Simulation summary

- MgZn3O4 (P3m1, no. 156): PBE0@PBE computed Eg 3.7 eV; vs expt.: Mg0.25Zn0.75O (alloy, wurtzite, P63mc): band gap 3.8 eV (film, 300 K, optical absorption)
- inverse spinel Co2SnO4 (Imma, no. 74): DFT (PBE) (remark: not the ground state) volume per atom 12 Å³ per atom
- GeS (germanium monosulfide) (F-43m, no. 216): DFT (PBE) (remark: doubtful: it includes the strain energy of another functional's geometry) total energy with respect to the NaCl-type structure 242.2 meV/atom
- Mo2S3Se (Cm, no. 8): PBE+D3(BJ) cell length a 12.30 angstrom, lattice constant b 3.184 angstrom, c 5.510 angstrom, theoretical density 5.713 g/cm^3, mean nearest-neighbour (NN) spacing 2.418 angstrom, conventional unit cell angle β 98.45 °
- Ti6NbN7 (R-3m, no. 166), external pressure of 9 GPa: PET-OMat-S (machine-learned potential) volume per atom 10 Å³ per atom
- half-Heusler titanium cobalt antimonide, +1.2% uniaxial strain parallel to [110]: PET-MAD-S 1.6+D3(BJ) (machine-learned potential) volume per atom 16 Å³ per atom
- Y2Lu5GaN8 (P4/mmm): PET-OMat-S (machine-learned potential) formation energy from the elements -1.6 eV atom⁻¹
- Eu2CrMnBi4 (Imm2, no. 44): DFT (PBEsol) magnetic moment 0.0 μB per atom
- BaPbSn2O6 (Amm2, no. 38): DFT (PBEsol) cell length a 8.205 angstrom, lattice constant b 5.802 angstrom, c 5.839 angstrom, theoretical density 8.099 g/cm^3, mean nearest-neighbour (NN) spacing 2.162 angstrom
- BaSc2TiO6 (R32, no. 155), external pressure of 10 GPa: DFT (PBE) computed Eg^dir 2.240 eV
- trigonal Se (P3221), -2.25% uniaxial strain along [11-20]: DFT-LDA computed Eg 0.7 eV; vs expt.: unstrained Se (P3121): band gap 1.8 eV (298 K)
- HfSi2GeO8 (Cm, no. 8): DFT-LDA hole effective mass (harmonic mean over directions) 4.184 mₑ
- RuCuAl6 (P-6m2, no. 187): PET-OMat-S (machine-learned potential) volume per atom 16 Å³ per atom
- PrHg2 (P6/mmm, no. 191), +3.6% shear, axes [1-100] and [0001]: DFT (PBE) (remark: not the ground state) mean nearest-neighbour (NN) spacing 3.099 angstrom, minimum first-shell distance around Pr 3.363 angstrom, maximum first-shell bond length around praseodymium 3.468 angstrom
- InScAlN3 (P2_1, no. 4), in the InGaAlN3 lattice: DFT (PBE) computed Eg^dir 3.113 eV
- GaAl2Sb3 (P3m1, no. 156): DFT (PBEsol) (remark: without LO-TO splitting) top zone-centre optical mode 322 1/cm
- ThCr2Si2-type LuIr2Si2: SCAN volume per atom 16 Å³ per atom
- GaAlBN3 (P3m1, no. 156): PET-MAD-S 1.6 (machine-learned potential) volume per atom 9 Å³ per atom
- Ag2Hg (P-6m2, no. 187): PET-OMAD-S (machine-learned potential) formation energy from the elements 0.0 eV atom⁻¹
- Nb2Cr2CN (P4mm, no. 99): r2SCAN+rVV10 density of states within about 0.2 eV of the Fermi energy 0.414 states/eV per atom
- La2YAl3O9 (P4/mmm, no. 123), (001) in-plane biaxial strain of +1.5%: MACE-MPA-0 (machine-learned potential) elastic strain energy 5.393 meV/atom, mean biaxial stress (tension positive) 5.190 GPa
- coesite (silica): Vashishta (force field) frequency of the lowest Γ-point optical mode (negative values denote imaginary frequencies) 69.56 1/cm
- litharge (lead(II) oxide), (001) in-plane biaxial strain of +2.25%: DFT-LDA conduction-band effective mass 0.30 mₑ
- MoSSe, two-dimensional crystal, -2% in-plane biaxial strain: DFT (PBEsol) (remark: doubtful) electron affinity (EA) 3.6 eV
- KYS2 (R-3m, no. 166), +3% strain along [1-100], no Poisson relaxation: DFT (PBE) computed Eg^dir 3.044 eV
- gamma-indium monoselenide: PET-OMat-S+D3(BJ) (machine-learned potential) frequency of the lowest Γ-point optical mode (negative values denote imaginary frequencies) 38.65 1/cm
- Mg4SeTe3 (P3m1, no. 156): WC conduction-band effective mass 0.19 mₑ
- Zr4CN3 (Cmmm, no. 65), (001) in-plane biaxial strain of -0.75%: DFT (PBE) density of states within about 0.2 eV of the Fermi energy 0.288 states/eV per atom, elastic strain energy 2.265 meV/atom, mean biaxial stress (tension positive) -3.798 GPa
- layered hexagonal aluminum nitride (P6_3/mmc, no. 194): PBE+D3 formation energy from the elements -1.4 eV atom⁻¹; vs expt.: AlN (P63mc): formation enthalpy -318 kJ/mol (298.15 K)
- Hf2ZrNbSi4 (Pmm2, no. 25): RPBE density of states within about 0.2 eV of the Fermi energy 0.471 states/eV per atom
- Cd3SeTe2 (Cm): DFT (PBE) hole effective mass (harmonic mean over directions) 0.148 mₑ
- ZrSnP2Cl2, two-dimensional crystal, in the ZrTiP2Cl2 lattice: HSE06 hybrid DFT computed Eg 0.0 eV